{"compound": "α-iron oxyhydroxide", "method": "r²SCAN+U", "AFM–PM transition temperature TN [K]": 364, "mean-field transition temperature TMF [K]": 594, "Curie–Weiss temperature [K]": -751, "magnon energy bandwidth [meV]": 67, "largest spin-wave velocity [km/s]": 23, "spin-wave velocity along the slowest direction [km/s]": 12, "experimental value": "Néel temperature 393 K (by SQUID magnetometry, on several aligned single crystals); FeO(OH) (β, I4/m): Curie-Weiss temperature -640 K"}
{"compound": "C20H26N4O6", "space_group": "P-1", "method": "r²SCAN+rVV10 shifted to the HSE06 gap", "n∞": 1.69, "high-frequency dielectric constant ε∞": 2.84, "refractive index n (λ = 589 nm)": 1.72, "long-wavelength Δn": 0.217, "birefringence (λ = 589 nm)": 0.237, "Abbe number": 31}